Within r2SCAN, the (20-21) surface of HfCo3B2 (P6/mmm) (no spin) is found to have a surface energy γ of 2.99 J m-2. In experiments on Fe2VSi (Fm-3m), the volume is 11.15 Å³/atom (diffraction). tetragonal Fe2VSi (P42/mmc, #131) was studied in r2SCAN, where its volume per atom equals 11.8 Å3/atom. Within r2SCAN, orthorhombic CdAl2SiP4 (Cmc21, #36) is found to have a G-modulus of 45 GPa and a Young modulus of 115 GPa. The (10-12) surface of hexagonal Ta4PtZn2 (P6222, #180) was studied in r2SCAN, where its surface energy γ equals 2.50 J m-2. monoclinic BiSbSe2S (C2/m, #12) was studied in r2SCAN+D4, where its calculated VBM–CBM gap equals 1.10 eV. Within r2SCAN, monoclinic LiTi2Ta6Nb10C15S6 (C2/m, #12) is found to have a ρ of 8.02 g/cm^3, a signed distance to the hull of all other phases (positive above) of 21 meV per atom, a cohesive energy Ec of 7.26 eV atom⁻¹ and a density of states at the Fermi level of 0.14 per eV per atom. Within r2SCAN, Ni25Si9 (P-3) is found to have a spin polarization P of the electric current (P < 0 for minority spin) of 0.00 %, a lowest Drude plasma frequency in any crystal direction of 2.00 eV, a ħω_p (largest principal component) of 2.47 eV, a resistivity–mean free path product of 19.6 10⁻¹⁶ Ω m², a product of bulk resistivity and mean free path along the most favourable axis of 17.7 10⁻¹⁶ Ω m² and a ρλ along the worst axis of 25.2 10⁻¹⁶ Ω m². Within r2SCAN, rhombohedral Na4Ga3Ge3O12(OH) (R3c, #161) is found to have a bulk modulus B of 54 GPa. Within r2SCAN, Al2Si34C35O (Fmm2) is found to have a G-modulus of 194 GPa and a Young modulus of 450 GPa. The (112) surface of tetragonal Ti2RuCu2 (I4/mmm, #139) was studied in r2SCAN, where its work function equals 3.88 eV. Within r2SCAN+U, triclinic MgW4O12 (P1, #1) is found to have a bulk modulus B of 108 GPa. The (010) surface of orthorhombic Hf3GeSi5 (Cmcm, #63) was studied in r2SCAN, where its surface energy γ equals 1.62 J m-2.